Calculated properties

PET-OMat-S (machine-learned potential) run on In2MoO6 (P-31m, trigonal) (remark: without LO-TO splitting) finished: maximum zone-center phonon frequency (no LO-TO splitting) = 734 cm^-1
r²SCAN+rVV10 run on ordered SnSe0.5Te0.5, two-dimensional crystal finished: CBM depth below vacuum = 3.29 eV
GGA-PBEsol run on FePI (Pmn21), -2% uniaxial strain along [010] finished: lattice parameter along the a axis = 3.571 Å, c lattice constant = 5.872 Å, density = 6.766 g/cm^3, mean nearest-neighbour distance = 2.348 Å, mean strain normal to the load axis = 0.505 %
GGA-PBEsol run on Mg2BVO6 (R3, rhombohedral), -4.5% axial strain in the [11-20] direction finished: strain energy per atom = 15.86 meV/atom, σ (uniaxial, tension positive) = -11.72 GPa
DFT-LDA run on InTe (indium monotelluride) (P63/mmc, hexagonal), +1.6% axial strain in the [11-20] direction finished: computed band gap Eg = 0.00 eV [measured: InTe (P63/mmc): band gap 2.1 eV (film, 1 layer, scanning tunnelling spectroscopy)]
DFT-LDA run on KScO2 (R-3m, rhombohedral), +1.5% axial strain in the [1-100] direction finished: average volume per atom = 13.1 A^3/atom
rev-vdW-DF2 run on Ru3Cu2NiAl6 (Cmmm, orthorhombic) finished: average DOS within approximately ±0.4 eV of the Fermi level = 0.291 states/eV per atom
HSE06@PBE run on PbCdO2 (C2/m, monoclinic) finished: computed band gap Eg = 2.08 eV
GGA-PBE run on B6NP3Sb2 (P3m1, trigonal) finished: average volume per atom = 13.0 A^3/atom
SCAN run on W4S3Se5 (P3m1), +2% biaxial strain in the (0001) plane, other dimensions held finished: computed direct band gap = 1.011 eV
GGA-PBEsol run on Fe5CoNi4 (P2/m), +0.5% biaxial strain in the (001) plane finished: average DOS within approximately ±0.2 eV of the Fermi level = 0.793 states/eV per atom, spin polarisation near the Fermi level = -33.53 %, maximum local spin moment = 2.533 μB, strain energy per atom = 0.799 meV/atom, mean in-plane stress (negative in compression) = 2.195 GPa
GGA-PBEsol run on Ba2ZrSnO6 (Fm-3m, cubic), shear strain of +2.4% between the [001] and [110] directions finished: total (electronic + ionic) dielectric constant = 28.9
GGA-PBE run on In2GaAlO6 (R3, rhombohedral) finished: lattice parameter along the a axis = 5.290 Å, c lattice constant = 13.94 Å, density = 6.226 g/cm^3, mean nearest-neighbour distance = 1.996 Å
GGA-PBEsol run on IrNi7Si8 (Cm), at 6 GPa finished: average DOS within approximately ±0.4 eV of the Fermi level = 0.255 states/eV per atom
MACE-MPA-0 (machine-learned potential) run on Li3Ag (Fm-3m), +2.4% biaxial strain in the (001) plane finished: strain energy per atom = 0.530 meV/atom, mean in-plane stress (negative in compression) = 0.271 GPa
GGA-PBEsol run on TiVGe2 (Cmmm, orthorhombic), using the TiNbGe2 cell parameters finished: average DOS within approximately ±0.2 eV of the Fermi level = 0.765 states/eV per atom, average band velocity magnitude at EF = 2.828 10⁵ m/s